First-principles data

[GGA-PBEsol] TiMoN2 (space group C2/m): D(E) averaged from about 0.4 eV below to about 0.4 eV above EF = 0.360 states/eV per atom, Voigt–Reuss–Hill shear modulus = 219.6 GPa, Young's modulus (Voigt–Reuss–Hill average) = 540.6 GPa
[GGA-PBEsol] δ-titanium(III) nitride (remark: doubtful): elastic stiffness constant C11 = 643.0 GPa, Poisson's ratio (Voigt–Reuss–Hill average) = 0.227, longitudinal wave speed cL in a polycrystal = 10.15 km/s; vs experiment: C11 = 625 GPa (cubic), Poisson's ratio = 0.25, longitudinal speed of sound = 9.4 km/s (Brillouin scattering)
[GGA-PBEsol] Sr2HfTiO6 (space group I4/m), biaxial ε∥ = +1.5%, (001) plane: strain perpendicular to the (001) plane = -0.858 %
[HSE] AgGaSSe, freestanding sheet (remark: doubtful: this k-mesh is coarse for a metal): WF = 5.59 eV
[HSE06@PBE] C5HfN8 (space group I-4): calculated Eg (direct) = 2.567 eV
[SevenNet-0 (machine-learned potential)] ThAu2 (space group P6/mmm): cell volume per atom = 22.8 Å3/atom; vs experiment: volume = 22.25 Å³/atom (diffraction)
[GFN1-xTB (tight binding)] CuAu-ordered AlGaAs2 (space group P-4m2), +3% biaxial strain in the (110) plane: cell volume per atom = 23.4 Å3/atom
[GGA-PBEsol] NbTiWSi6 (space group P2): D(E) averaged from about 0.2 eV below to about 0.2 eV above EF = 0.355 states/eV per atom
[MACE-MPA-0 (machine-learned potential)] LiAg3Rh2O6 (space group C2/m), +4.5% uniaxial strain along [001]: E(ε) − E(0) = 11.43 meV per atom, axial stress under uniaxial loading (tensile positive) = 6.552 GPa
[GGA-PBE] RuPdPtNi (space group Pmmm), on the lattice of RuCoPtNi: net magnetic moment μ = 0.00 μB per atom
[GGA-PBEsol] RePtSb (space group F-43m): net magnetic moment μ = 0.47 μB per atom
[PW91] Ca2TiSnO6 (space group P4/mmm): harmonic average of the effective mass of holes over crystal directions = 1.469 m_e
[GGA-PBEsol] ZrGeO4 (zirconium orthogermanate) (space group P-4m2): crystal density = 5.976 g/cc, average nearest-neighbor distance = 1.951 Å, length of lattice vector a = 3.434 Å, c-axis lattice parameter = 5.369 Å, mean distance between the germanium site and the 4 closest atoms = 1.919 Å
[HSE] cotunnite-type calcium difluoride: calculated Eg (direct) = 9.599 eV; vs experiment: CaF2 (fluorite, Fm-3m): smallest direct gap = 11.7 eV (single crystal, Γ15-Γ1 interband transition, above exciton peak, reflection spectra)
[mBJ] SnBi2Te4 (space group Cccm) (remark: doubtful: so small a gap may close between the k-points): calculated bandgap = 0.05 eV
[PET-OMAD-S (machine-learned potential)] ordered Hg0.25Zn0.75S (space group Pm), biaxial ε∥ = +3%, (010) plane: cell volume per atom = 21.3 Å3/atom
[GGA-PBEsol] PtAg2H2 (space group Immm), uniaxial [010] strain of +1.5%, laterally clamped: D(E) averaged from about 0.2 eV below to about 0.2 eV above EF = 0.153 states/eV per atom, E(ε) − E(0) = 0.732 meV per atom, axial stress under uniaxial loading (tensile positive) = 1.600 GPa
[GGA-PBE] CoPt2NiSi4 (space group Pm): ΔEf = -0.61 eV atom⁻¹
[r²SCAN+D3(BJ)] NbMo3S8 (space group Pmm2), +4.5% uniaxial strain along [001]: longest center-to-vertex distance in the Nb coordination polyhedron = 2.491 Å, mean transverse normal strain = -0.786 %
[r²SCAN] CaPbNb2O6 (space group P4/mmm): D(E) averaged from about 0.2 eV below to about 0.2 eV above EF = 0.319 states/eV per atom
[SevenNet-0 (machine-learned potential)] ordered Sn0.125Si0.875C (space group P3m1): elastic stiffness constant C44 = 99.25 GPa, Poisson's ratio (Voigt–Reuss–Hill average) = 0.261, empirically predicted hardness HV = 16.50 GPa, longitudinal wave speed cL in a polycrystal = 9.419 km/s, polycrystalline transverse sound velocity = 5.354 km/s, Debye temperature from elastic wave velocities = 792.0 K
[GGA-PBEsol] MgGeSb2 (space group R-3m): cell volume per atom = 24.3 Å3/atom
[PET-OMat-S (machine-learned potential)] Nb2TiCrN4 (space group P2/m): ΔEf = -1.01 eV atom⁻¹
[PET-OMAD-S (machine-learned potential)] ordered In0.5Sc0.5N (space group I-42d) (remark: without LO-TO splitting): highest Γ-point phonon frequency = 599 cm-1
[PBE+U] Sr2In3MnO8 (space group P21): ΔEf = -2.25 eV atom⁻¹
[DFT-LDA] tausonite (strontium titanium trioxide): bulk modulus B = 201 GPa; vs experiment: bulk modulus = 176 GPa (tausonite, powder, isothermal, static compression)
[GGA-PBE] TaW2Mo2C5 (space group P3m1), +3% [1-100]/[0001] shear strain: average nearest-neighbor distance = 2.176 Å, shortest center-to-vertex distance in the Mo coordination polyhedron = 2.149 Å, longest center-to-vertex distance in the Mo coordination polyhedron = 2.251 Å
[GGA-PBE] hcp copper (remark: without LO-TO splitting): highest Γ-point phonon frequency = 245 cm-1
[Stillinger-Weber (force field)] Cd6S2SeTe3 (space group Cm), biaxial ε∥ = +1%, (001) plane: E(ε) − E(0) = 1.619 meV per atom, average of the two in-plane principal stresses (tension taken as positive) = 0.868 GPa
[r²SCAN] PbAl2SnO6 (space group Fm-3m), fixed PbTi2SnO6 cell: calculated bandgap = 0.00 eV
[DFT-LDA] Mo2Cr2CN3 (space group P-6m2), P-6m2 order with 15% unlike pairs (remark: doubtful: it includes the strain energy of another functional's geometry): ΔEf = -0.67 eV atom⁻¹
[MACE-MPA-0 (machine-learned potential)] CoPtNiSi6 (space group P3m1): elastic stiffness constant C44 = 35.72 GPa, Poisson's ratio (Voigt–Reuss–Hill average) = 0.390, longitudinal wave speed cL in a polycrystal = 5.850 km/s, polycrystalline transverse sound velocity = 2.486 km/s, Debye temperature from elastic wave velocities = 345.2 K